Computed values

We ran r²SCAN+rVV10 on the tetragonal Ga2ZnSiAs4 (102) surface [No. 121] and found that its E_vac − E_VBM is 5.22 eV.
When the rhombohedral Zr2CaO2 (0001) surface [No. 166] is calculated with r2SCAN, the work function φ is 3.54 eV.
We ran RPBE on the orthorhombic RuV2B2 (001) surface [No. 59] and found that its adsorption energy of atomic nitrogen at the GGA-RPBE level is -0.64 eV.
We ran r2SCAN on monoclinic W3TaTi22Sc7N33 [No. 8] and found that its shear modulus of elasticity is 182 GPa and its modulus of elasticity in tension is 448 GPa.
When triclinic CdNa8Sb2O10 [No. 2] is calculated with r2SCAN, the shear modulus of elasticity is 44 GPa and the modulus of elasticity in tension is 111 GPa.
When the trigonal Pt2Ti4B9 (0001) surface [No. 156] is calculated with r2SCAN, the γ_surf is 1.90 J m⁻².
When the orthorhombic ZnCu2Ca2 (211) surface [No. 71] is calculated with PBEsol, the work function φ is 3.13 eV.
When orthorhombic Zn2AsBr [No. 33] is calculated with r²SCAN+rVV10, the crystallographic density D_x is 4.84 g/cc, the E_hull (compound itself excluded from the hull) is 20 meV/atom and the cohesive energy E_c is 2.46 eV per atom.
We ran PBEsol ΔSCF, scaled to measurement on rhombohedral Y3K2BO4N2 [No. 166] and found that its est. first 4f-to-5d transition energy of Ce(III) in absorption is 2.47 eV.
We ran r2SCAN on monoclinic Ga5In7O18 [No. 8] and found that its crystallographic density D_x is 6.32 g/cc, its E_hull (compound itself excluded from the hull) is 25 meV/atom and its cohesive energy E_c is 4.66 eV per atom.
We ran r²SCAN+rVV10 on monoclinic Al4Sr2PoTe7 [No. 5] and found that its magnetic moment is 0.00 Bohr magnetons per atom.
We ran r2SCAN on rhombohedral Ni16Nb6Ge3As4 [No. 166] and found that its volume per atom is 12.6 Å3/atom.